r2SCAN meta-GGA gives the point defect Ge_Si in GaTi6Si (P-6m2) (1 out of 6) an average DOS within approximately ±0.4 eV of the Fermi level of 0.861 states/eV per atom.
r2SCAN meta-GGA gives the neutral point defect Y_Fe in FeYB (P4/nmm) (24-atom supercell, elemental reference states) (remark: doubtful: it includes the strain energy of another functional's geometry) an energy of formation of 3.84 eV.
r2SCAN+D3(BJ) gives Ga2O3 (100) (Pbcn) (7.4 Å thick film) a specific surface energy of 1.56 J m-2.
DFT (PBEsol) gives the point defect Sc_Ag in chalcopyrite AlAgTe2 (1 out of 10) (remark: doubtful: the moment doesn't fit the electron count, so bands are partly filled on this k-mesh) a calculated width of the largest electronic gap close to EF of 1.117 eV and a calculated energy of the lowest unoccupied state relative to the highest occupied state of 0.000 eV. When undoped AlAgTe2 (I-42d) is measured, the band gap is 2.3 eV.
PET-MAD-S 1.6 (machine-learned potential) predicts that BiK2SbS2Se2 (Cm) has a Debye temperature derived from elastic moduli of 196.8 K.
evGW0@r2SCAN predicts that Cr2CaSe4 (P2/m) has a calculated width of the largest electronic gap close to EF of 1.940 eV and a calculated energy of the lowest unoccupied state relative to the highest occupied state of 1.940 eV.
DFT (PBEsol) gives Fe2Nd2O3Se2 (100) (I4/mmm) (3.9 Å thick film) a vacuum work function of 4.42 eV.
DFT (PBEsol) predicts that the (11-20) surface of Sc2GeTe (R3m) (5.9 Å film) has a specific surface energy of 1.25 J m-2.